| Compound | Symmetry | Case | Theory | Remark | Result | measured |
|---|---|---|---|---|---|---|
| Cu2Mo | P4/mmm | - | HISS | doubtful | mean Fermi velocity 7.874 10⁵ m/s | - |
| BaPt3 | R-3m | - | r2SCAN | doubtful | mean Fermi velocity 6.012 10⁵ m/s | - |
| lanthanum aluminum germanide | P-6m2 | - | LDA | doubtful | mean Fermi velocity 3.633 10⁵ m/s | - |
| GaLa2Y | P4/mmm | - | HSE06 | - | mean Fermi velocity 3.551 10⁵ m/s; shear modulus (Hill average) 30.15 GPa; Young's modulus (Hill average) 72.76 GPa; elastic constant C11 77.30 GPa; elastic constant C12 12.56 GPa; elastic constant C13 29.14 GPa | - |
| Hf3Sn | Pm-3m | - | r2SCAN | - | mean Fermi velocity 3.310 10⁵ m/s | - |
| CV2 | P-3m1 | - | LDA | doubtful | mean Fermi velocity 2.106 10⁵ m/s | - |
| calcium disilicide | P6/mmm | on the lattice of BaSi2 | TM | doubtful | mean Fermi velocity 7.592 10⁵ m/s | - |
| B19 TiAu | Pmma | - | r2SCAN+rVV10 | - | mean Fermi velocity 3.642 10⁵ m/s; spin polarisation near the Fermi level 15.92 %; largest spin moment on one atom 0.967 μB | ordered moment = 0.15 μB (orthorhombic Pmma, for Ti, neutron diffraction) |